{"formula": "red zinc diphosphide", "case": "strained +1.5% in shear between [001] and [100]", "xc": "PBEsol", "remark": "without LO-TO splitting", "top optical phonon [cm-1]": 475}
{"formula": "rhombohedral LiSnAs", "sg": "R3̄m, rhombohedral", "case": "biaxially strained by -3% in the (101̄0) plane", "xc": "PET-OMAD-S (machine-learned potential)", "remark": "without LO-TO splitting", "top optical phonon [cm-1]": 360}
{"formula": "hexagonal WNiGa", "sg": "P6̄2m, hexagonal", "xc": "PBEsol", "remark": "without LO-TO splitting", "top optical phonon [cm-1]": 313}
{"formula": "rhombohedral ordered Ga₀.₅Al₀.₅As", "sg": "R3̄m, rhombohedral", "xc": "r²SCAN", "remark": "without LO-TO splitting", "top optical phonon [cm-1]": 234}
{"formula": "tetragonal Ta₂Si₃C₄Ge", "sg": "I4̄m2, tetragonal", "xc": "MACE-MPA-0 (machine-learned potential)", "remark": "without LO-TO splitting", "top optical phonon [cm-1]": 572}
{"formula": "Cd3Cu2ZnO6", "sg": "C2", "xc": "PBEsol", "remark": "without LO-TO splitting", "top optical phonon [cm-1]": 561}
{"formula": "PbGe7", "sg": "I-42m", "xc": "GFN1-xTB (tight binding)", "remark": "without LO-TO splitting", "top optical phonon [cm-1]": 218}
{"formula": "CdMgS2", "sg": "Pmn21", "xc": "PBEsol", "remark": "without LO-TO splitting", "top optical phonon [cm-1]": 347}
{"formula": "tetragonal HfGa₂Al", "sg": "I4/mmm, tetragonal", "xc": "HSE06", "remark": "without LO-TO splitting", "top optical phonon [cm-1]": 338}
{"formula": "monoclinic TlNbO₄", "sg": "P2/c, monoclinic", "xc": "vdW-DF2", "remark": "without LO-TO splitting", "top optical phonon [cm-1]": 704}
{"formula": "monoclinic SnSi₄C₃Ge₂", "sg": "Cm, monoclinic", "xc": "PBEsol", "remark": "without LO-TO splitting", "top optical phonon [cm-1]": 799}
{"formula": "KAl2F7", "sg": "Cmmm", "xc": "SevenNet-0+D3(BJ) (machine-learned potential)", "remark": "without LO-TO splitting", "top optical phonon [cm-1]": 632}
{"formula": "orthorhombic Zr₂Zn₃In", "sg": "Pmm2, orthorhombic", "xc": "r²SCAN", "remark": "without LO-TO splitting", "top optical phonon [cm-1]": 241}
{"formula": "rhombohedral ordered Cd₀.₂₅Zn₀.₇₅Se", "sg": "R3m, rhombohedral", "xc": "HSE06", "remark": "without LO-TO splitting", "top optical phonon [cm-1]": 235}
{"formula": "CuAu-type copper indium disulfide", "xc": "WC", "remark": "without LO-TO splitting", "top optical phonon [cm-1]": 305, "observed": "CuInS2 (I-42d): highest zone-centre phonon 328 cm⁻¹ (infrared spectroscopy)"}
{"formula": "rhombohedral Hg₅SSeTe₃", "sg": "R3m, rhombohedral", "case": "ε_[0001] = +2%, uniaxial", "xc": "Stillinger-Weber (force field)", "remark": "without LO-TO splitting", "top optical phonon [cm-1]": 319}